## Sr2MnCrO6 in P4/mmm
PET-OMat-S (machine-learned potential) results
elastic stiffness c44: 105.3 GPa
Poisson's ratio (Voigt–Reuss–Hill average): 0.254
v_L (polycrystal): 6.822 km s⁻¹
transverse sound velocity v_t of the polycrystalline aggregate: 3.919 km s⁻¹
Debye temperature from elastic constants: 572.5 K

## Pb2SiGe3 in P3m1, on the lattice of Sn2SiGe3
DFT-PBEsol results
calculated band gap: 0.0 eV

## Fe2Pt3Ni3 in P-4m2, no. 115, -2% isotropic strain within the (001) plane
DFT-PBEsol results
volume per atom: 12 Å³/atom

## rock salt calcium sulfide in Fm-3m, no. 225
DFT-PBE results
volume per atom: 23 Å³/atom
measured: volume 23.03 Å³/atom (diffraction)

## CLYC in P4/mmm, no. 123, 67% unlike-species pairs, P4/mmm ordering
r2SCAN+SOC results
remark: doubtful: it includes the strain energy of another functional's geometry
energy relative to the Fm-3m ordering: 43.54 meV/atom

## CuRhAl in Pmmm
DFT-PBE results
calculated band gap: 0.0 eV

## cubic Laves phase YIr2, ε_biax = +1% in the (001) plane, all other strains zero
DFT-PBEsol results
density of states within about 0.2 eV of the Fermi energy: 0.609 states/eV per atom
strain energy per atom: 4.939 meV/atom
mean biaxial stress (tension positive): 4.574 GPa

## ordered In0.5Ga0.5AlO3 in P-3m1, no. 164
SCAN results
calculated minimum vertical band gap: 3.515 eV

## anatase-type ZrO2 in I41/amd
PBE0@PBE results
calculated minimum vertical band gap: 6.854 eV
measured: ZrO2 (monoclinic, P21/c): smallest direct gap 5.3 eV (electron energy loss spectroscopy)

## RbScO2 in P6_3/mmc, no. 194, -3% isotropic strain within the (0001) plane
DFT-PBE results
hole effective mass (harmonic mean over directions): 1.241 m0
strain energy per atom: 23.61 meV/atom
mean biaxial stress (tension positive): -8.603 GPa

## Fe2PtCo in Pmmm
PET-OMat-S (machine-learned potential) results
remark: without LO-TO splitting
highest Γ-point phonon frequency: 231 cm-1

## B1 gallium nitride
SCAN results
volume per atom: 9 Å³/atom
measured: GaN (P63mc): volume 11.52 Å³/atom (diffraction)

## ordered SnS1.75Se0.25 in Cm, no. 8, uniaxial [001] strain of -1%
DFT (LDA) results
hole effective mass (harmonic mean over directions): 0.564 m0
strain energy per atom: 0.831 meV/atom
uniaxial stress σ (positive in tension): -1.225 GPa

## B11 TiCu, under 6 GPa pressure
DFT-PBEsol results
volume change: -3.729 %

## WRuIrCo in Pmmm
MACE-MPA-0 (machine-learned potential) results
bulk modulus: 321 GPa

## ordered Si0.5Ge0.5 in C2/m, no. 12
DFT (r2SCAN) results
ΔH_f: 0.0 eV atom⁻¹

## BaNbS3 in P63/mmc
PET-OMAD-S (machine-learned potential) results
Hill-averaged shear modulus G_H: 16.36 GPa
E_Hill: 44.38 GPa
elastic stiffness c11: 79.85 GPa
elastic stiffness c12: 32.71 GPa
elastic stiffness c13: 25.60 GPa
elastic stiffness c33: 146.4 GPa

## In3AlO6 in R3
revTPSS results
remark: doubtful
hole effective mass (harmonic mean over directions): 1.616 m0

## MgO in P42/mnm
GW (G0W0@PBE) results
calculated band gap: 5.7 eV
measured: MgO (Fm-3m): band gap 7.8 eV

## In5Sn in R32, +2% biaxial strain in the (0001) plane
PBE+SOC results
mean biaxial stress (tension positive): 0.664 GPa

## TiMoSTe3 in P3m1
GW (G0W0@PBE) results
remark: doubtful: the step to a band edge, which was taken from another method's bands, may not hold here
calculated band gap: 0.2 eV

## In3NiSn in Cm, no. 8
PET-OMat-S (machine-learned potential) results
volume per atom: 24 Å³/atom

## Cd2AsCl, nanosheet
hybrid DFT (HSE06) results
remark: doubtful
ionization potential (IP): 5.0 eV

## Ru in Fm-3m
DFT-PBEsol results
v_L (polycrystal): 7.043 km s⁻¹
transverse sound velocity v_t of the polycrystalline aggregate: 4.074 km s⁻¹
Debye temperature from elastic constants: 567.3 K
measured: Ru (A3, P63/mmc): Debye temperature 580 K; Ru (P63/mmc): longitudinal speed of sound 6530 m/s, or 6.53 km/s, transverse speed of sound 3668 m/s (polycrystal, 293 K)

## Al6PAs3Sb2 in P3m1, no. 156, under 4 GPa pressure
optB88-vdW results
CBM effective mass: 0.17 m0

## lanthanum yttrium oxide in C2/m, no. 12, ε_biax = -3% in the (001) plane, all other strains zero
mBJ results
hole effective mass (harmonic mean over directions): 2.507 m0

## NaV2O5 in Pmmn, no. 59, under 6 GPa pressure
DFT-PBEsol results
a: 3.634 Å
unit-cell parameter b: 11.28 Å
unit-cell parameter c: 4.076 Å
density: 4.071 g/cm³
average nearest-neighbor distance ⟨d_NN⟩: 1.812 Å
minimum first-shell distance around V: 1.628 Å
measured: NaV2O5 (Pmmn): a = 3.611 Å (X-ray diffraction, on the paper's own axes); NaV2O5 (α', Pmn21) at ambient pressure: density 3.47 g/cm³ (X-ray density from lattice constants)

## Ni2Pt2GeSi3 in Pm
SevenNet-0 (machine-learned potential) results
bulk modulus: 153 GPa

## H2NiO2 in P-3m1, no. 164, under 1 GPa pressure
LDA+U results
volume per atom: 7 Å³/atom
measured: H2NiO2 (P-3m1) at ambient pressure: volume 7.80 Å³/atom (293 K, diffraction)

## lithium orthotantalate in Pmn2_1, no. 31, uniaxial [001] strain of -0.5%
DFT-PBE results
CBM effective mass: 0.69 m0

## CaZrO2I2 in P4mm, no. 99, under 0.5 GPa pressure
DFT-PBEsol results
remark: doubtful
hole effective mass (harmonic mean over directions): 0.678 m0

## CuZnO2 in R3m, no. 160
SevenNet-l3i5 (machine-learned potential) results
volume per atom: 12 Å³/atom